How well do first-principles methods describe trigonal Cs3Sb2Br9?

Lattice constant c
- calculated, PBE: 9.949 Å
- experiment: 9.699 Å (trigonal layered halide perovskite, synchrotron powder XRD)
- experiment: 9.712 Å (layered vacancy-ordered perovskite, 300 K, powder XRD)
- experiment: 9.716 Å

Highest zone-center phonon (calculated without LO-TO splitting)
- calculated, MACE-MPA-0+D3(BJ) (machine-learned potential): 213.4 cm⁻¹
- calculated, r2SCAN: 206.2 cm⁻¹
- calculated, PBE: 197.6 cm⁻¹
- calculated, WC: 211.3 cm⁻¹
- experiment: 210 cm⁻¹ (layered vacancy-ordered perovskite, powder, 300 K, Raman spectroscopy)

Volume
- calculated, WC: 36.49 Å³/atom
- calculated, r2SCAN: 38.58 Å³/atom
- calculated, PET-OMat-S (machine-learned potential): 41.07 Å³/atom
- calculated, PBEsol: 36.77 Å³/atom
- calculated, PBE: 40.89 Å³/atom
- calculated, r2SCANh: 38.5 Å³/atom
- calculated, MACE-MPA-0+D3(BJ) (machine-learned potential): 37.85 Å³/atom
- calculated, PBE+D4: 38.2 Å³/atom
- calculated, SevenNet-l3i5 (machine-learned potential): 40.96 Å³/atom
- calculated, HSE06: 40.09 Å³/atom
- calculated, r2SCAN+D3(BJ)-ATM: 37.43 Å³/atom
- experiment: 37.80 Å³/atom (diffraction)

Band gap
- calculated, HSE06@PBE: 2.60 eV
- calculated, r2SCAN+D3(BJ)-ATM: 2.08 eV
- calculated, r2SCAN: 2.14 eV
- calculated, r2SCANh: 2.57 eV
- calculated, PW91: 2.06 eV
- calculated, PBE: 2.01 eV
- calculated, WC: 1.96 eV
- calculated, HSE06: 2.56 eV
- calculated, PBE+D4: 1.85 eV
- calculated, PBEsol: 1.76 eV
- experiment: 2.3 eV (optical gap, trigonal)
- experiment: 2.52 eV (optical gap, powder, absorption edge)
- experiment: 2.31 eV (optical gap, layered vacancy-ordered perovskite, powder, UV-vis reflectance)

Lattice constant a
- calculated, PBE: 8.141 Å
- experiment: 7.896 Å (trigonal layered halide perovskite, synchrotron powder XRD)
- experiment: 7.902 Å (layered vacancy-ordered perovskite, 300 K, powder XRD)
- experiment: 7.93 Å

Bulk modulus
- calculated, r2SCAN: 12 GPa
- experiment: 13.1 GPa (trigonal layered halide perovskite, powder, high-pressure synchrotron XRD)